Simulation summary

| Compound | Method | Remark | Highest Γ-point phonon frequency [cm^-1] | experiment |
|---|---|---|---|---|
| α-cesium chloride | r2SCAN meta-GGA | without LO-TO splitting | 95 | CsCl (Pm-3m): highest zone-centre phonon 101 cm⁻¹ (film, far-infrared transmission) |